First-principles data

crystal & symmetry & experiment & method & remark & formation energy per atom [eV atom⁻¹] \\
\hline
orthorhombic V$_2$NaO$_5$ & No. 59 & - & HSEsol & - & -2.5 \\
orthorhombic VPbO$_3$Cl & No. 62 & - & revPBE & it relaxed far from the starting structure & -1.8 \\
Bi2O2Se & I4/mmm & formation enthalpy -438 kJ/mol, or -0.907 eV per atom (give or take 0.035, at 298 K, from decomposition pressures) & r2SCANh & - & -1.0 \\
K2B4O7 & P-1 & K2B4O7 (phase not stated): formation enthalpy -796.9 kcal/mol (polycrystal, 298 K, solution calorimetry) & LAK & - & -2.5 \\